Computed values

* LiSi2N3 [Cmc21], (110) surface, 9.2 Å film: WC IP 5.44 eV
* K4CdP2 [R-3m]: PET-OMat-S (machine-learned potential) ΔE_f -0.37 eV/atom
* Co2ZrSi2 [I4/mmm], (100) slab, d_slab = 7.4 Å: PET-OMat-S (machine-learned potential) surface energy per unit area 2.42 J m⁻²
* CsAgBr2 [P21/m], point defect S(Br) (4-fold site), on 1 of 16 sublattice sites: PET-OMat-S (machine-learned potential) substitution energy E_sub 1.44 eV
* GeP [C2/m]: HSE06@PBE calculated largest energy gap near the Fermi level 0.754 eV, calculated energy separation between the highest filled and lowest empty states 0.754 eV; vs measured: band gap 0.9 eV
* PbGeSi14 [P-42m], Ga substituting for Si (site 5 of 5), 1 in 28: PBE lattice constant a 5.557 Å, unit cell dimension c 11.31 Å, average distance from the dopant site to its 4 nearest neighbors 2.462 Å, volume change per atom 0.633 %
* Ti2SiGe [Pmmm]: PBE volume 15.5 A^3/atom
* β-Si3N4 [P63/m], (0001) surface, 7.3 Å film: LDA (remark: doubtful: it includes the strain energy of another functional's geometry) surface energy per unit area 3.10 J m⁻²; vs measured: Si3N4 (phase not stated): mean surface energy 1.8 J/m² (powder, clean, not oxidised)
* Fe2Ni2B3 [C2/c]: PBEsol spin polarisation in the vicinity of the Fermi level -31.92 %, largest local spin magnetic moment μ_spin 1.291 μB
* WGeSi [I4mm], (110) slab, d_slab = 6.9 Å: rev-vdW-DF2 (remark: doubtful: it includes the strain energy of another functional's geometry) surface energy per unit area 2.21 J m⁻²
* HfZr5N6 [P-6m2]: LDA ΔE_f -2.15 eV/atom
* Sn2S3Te [P3m1]: PBE+D3(BJ) density of states within about 0.4 eV of the Fermi energy 0.266 states/eV per atom
* ScInAlGaN4 [P2/m]: PBEsol volume 10.4 A^3/atom
* MgInAlO4 [Imma], neutral In vacancy, 28-atom cell: r2SCAN average outward breathing displacement of the defect's nearest neighbours 0.071 Å, maximum host-atom displacement Δr_max 0.108 Å
* HfNbCN [P4/mmm]: PBE frequency of the lowest Γ-point optical mode (negative values denote imaginary frequencies) 168.4 cm⁻¹
* Hf6ZrTiN8 [Fm-3m]: PBEsol (remark: doubtful: it includes the strain energy of another functional's geometry) ΔE_f -1.95 eV/atom
* GeSb2Se4 [R3m]: r2SCAN (remark: doubtful: it includes the strain energy of another functional's geometry) ΔE_f -0.22 eV/atom
* PdAuSn8 [C222]: SevenNet-0 (machine-learned potential) Hill shear modulus 7.83 GPa, polycrystalline Young's modulus (Hill) 22.32 GPa
* Al2Se3 [Cc], (010) slab, d_slab = 6.7 Å: PBE0@PBE IP 6.80 eV
* K2Ag4Cl4IBr [Pm]: PBEsol volume 29.0 A^3/atom
* WHfS4 [P-6m2], point defect P(S) (next to 3 Hf), 6.25% P-doped: r2SCAN+D3(BJ) lattice constant a 3.336 Å, unit cell dimension c 12.23 Å, average distance from the dopant site to its 3 nearest neighbors 2.535 Å, volume change per atom -0.771 %
* HfSnO4 [P21/c], (001) slab, d_slab = 5.4 Å: PBEsol (remark: doubtful: it includes the strain energy of another functional's geometry) surface energy per unit area 1.41 J m⁻²
* Ru3Ni [Cmc21]: MACE-MPA-0 (machine-learned potential) volume 13.2 A^3/atom
* TiSnO4 [Cmmm]: r2SCAN volume 11.3 A^3/atom
* Mg2Zn3O5 [R3m]: MACE-MPA-0 (machine-learned potential) bulk modulus B 124 GPa
* Ge3Sc2Se3Te3 [P-1], point defect S(Se) (6-fold site), on 1 of 9 sublattice sites: LDA substitution energy E_sub -0.23 eV
* In2NAs [Pmn21]: PBE volume 21.7 A^3/atom
* B20 RuGe [P213], (001) slab, d_slab = 4.8 Å: PBEsol nearest-neighbor distance averaged over all atoms 2.391 Å, distance between the top and bottom atomic planes of the slab 3.077 Å, minimum atomic pair distance r_min 2.390 Å
* Ge3SSeTe [Cm], (010) slab, d_slab = 7.9 Å: SCAN electron affinity (EA) 4.12 eV
* Ga3AlN4 [P3m1]: PBE0 calculated largest energy gap near the Fermi level 4.194 eV, calculated energy separation between the highest filled and lowest empty states 4.194 eV; vs measured: Al0.25Ga0.75N (alloy): optical gap 4.2 eV (film, nanostructure, 10 K, approximate absorption edge, waveguide layer in GaN quantum dot heterostructure, photoluminescence excitation)
* CsMoFeP2 [I-4m2], (100) slab, d_slab = 7.9 Å: PBE calculated E_gap 0.00 eV
* In5P2As3 [R3m], (11-20) slab, d_slab = 8.5 Å: PBEsol nearest-neighbor distance averaged over all atoms 2.563 Å, distance between the top and bottom atomic planes of the slab 7.077 Å, minimum atomic pair distance r_min 2.519 Å